DFT results

Within BEEF-vdW, the (11-20) surface of ScPtNiGa (P-6m2) (10.4 Å thin film) is found to have an electronic density of states near the Fermi level (within about 0.2 eV) of 0.621 states/eV per atom.
Within rMS-RPBEl, the (11-20) surface of AgCu (R-3m) (6.9 Å film) is found to have a workfunction of 4.0 eV.
A neutral vacancy on the Ta sublattice (V_Ta) in TaWS₄ (R3m) (24-atom supercell, referenced to the pure elements) was studied in MACE-MPA-0 (machine-learned potential) (remark: doubtful: it includes the strain energy of another functional's geometry), where its ΔEf equals 5.4 eV.
The (10-11) surface of Zr₂N₂Se (P6₃/mmc) (6.1 Å thin film) was studied in PBEsol, where its computed Eg (direct) equals 0.823 eV.
Within HISS, a (001) film of Pb2O3 (about 9 Å thick, with Ge for the outermost Pb) is found to have a computed Eg (direct) of 0.763 eV.
Within AM05, the (001) surface of Ag₃Te₂ (P-42₁m) (10.2 Å thin film) is found to have a workfunction of 4.8 eV.
NiAg2Cu4 (I4mm) was studied in TM, where its electronic density of states near the Fermi level (within about 0.2 eV) equals 0.370 states/eV per atom.
The (001) surface of Ba₂GeO₄ (I4/mmm) (6.5 Å thin film) was studied in PBEsol, where its electron affinity equals 1.0 eV.
Within PBEsol, a neutral vacancy on the P sublattice (v_P) in ZnPVO₅ (C2/c) (32-atom supercell, referenced to the pure elements) is found to have a ΔEf of 2.7 eV.
Pb substituting for Ge in kesterite Cu2ZnGeS4 (I-4) (1 in 4) was studied in HSE06, where its computed width of the largest electronic gap close to EF equals 0.967 eV and its computed E_gap (HOMO-LUMO) equals 0.967 eV. As measured, undoped Cu2ZnGeS4 (I-4) has a band gap of 2.25 eV (single crystal, spectroscopic ellipsometry at room temperature).
A neutral vacancy on the Ti sublattice (V_Ti) (4-fold site) in Ti₅Ni₄P₄ (P-1) (26-atom supercell, referenced to the pure elements) was studied in r²SCAN, where its ΔEf equals 3.2 eV.
TiTa₂W₄ (C2/m) was studied in optPBE-vdW (remark: doubtful: it includes the strain energy of another functional's geometry), where its ΔHf equals 0.0 eV atom⁻¹.